DFT results

TlHF2 (R-3m), +1% uniaxial strain along [0001] by hybrid DFT (HSE06) → theoretical band gap E_g 4.9 eV
wurtz-stannite CdCu2Se4Si by DFT (PBEsol) → theoretical band gap E_g 0.4 eV
Au3RbS2 (P-3m1) by hybrid DFT (HSE06) → theoretical band gap E_g 2.9 eV
Hg4SSe4Zn (Imm2) by PET-MAD-S 1.6 (machine-learned potential) → G_VRH 16.61 GPa, Hill-averaged Young's modulus 44.93 GPa, ν_H 0.353, polycrystalline longitudinal sound velocity 3.152 km s⁻¹, shear sound speed (polycrystalline) 1.503 km s⁻¹, θ_D from elastic constants 166.8 K
ClSeY (F-43m) by DFT (PBEsol) (remark: doubtful) → orientationally averaged effective hole mass (harmonic average) 0.656 m₀
TaNi3 (Pmmn) by MACE-MPA-0 (machine-learned potential) (remark: without LO-TO splitting) → highest optical phonon frequency at Γ 228 cm⁻¹
ScInS2 (P63/mmc) by MACE-MPA-0 (machine-learned potential) → elastic tensor component C44 18.84 GPa, ν_H 0.245, polycrystalline longitudinal sound velocity 4.102 km s⁻¹, shear sound speed (polycrystalline) 2.384 km s⁻¹, θ_D from elastic constants 277.3 K
In3AlO6 (P-6m2), +1.6% uniaxial strain along [11-20], other dimensions held by evGW0@r2SCAN → theoretical band gap E_g 2.8 eV
Br2ILu (Cmcm) by DFT (PBEsol) → cell volume per atom 31 A^3/atom
CoCrCu2O4 (C2/m), (001)-plane biaxial strain: -1.2% by hybrid DFT (HSE06) → largest local spin magnetic moment μ_spin 2.812 μB
HfN3W2 (R32) by DFT (PBEsol) (remark: without LO-TO splitting) → highest optical phonon frequency at Γ 623 cm⁻¹
Li3VO4 (lithium orthovanadate) (I-42m) by LDA+U (remark: without LO-TO splitting) → highest optical phonon frequency at Γ 839 cm⁻¹; vs measured: Li3VO4 (Pmn21): highest zone-centre phonon = 884 cm⁻¹ (powder, infrared absorption)
CsLaSe2 (P-3m1), keeping the CsYSe2 lattice by DFT (r2SCAN) → average nearest-neighbour interatomic distance 3.114 angstrom, average of the 6 shortest interatomic distances from the La site 2.972 angstrom
At3CsRb2 (P-3m1) by DSH → theoretical lowest direct band-gap energy E_dir 5.488 eV
Na3AlAs2 (Ibam) by HSEsol → theoretical band gap E_g 1.6 eV
CuHfPtZn (F-43m), keeping the TaPtCuZn lattice by hybrid DFT (HSE06) (remark: without LO-TO splitting) → highest optical phonon frequency at Γ 187 cm⁻¹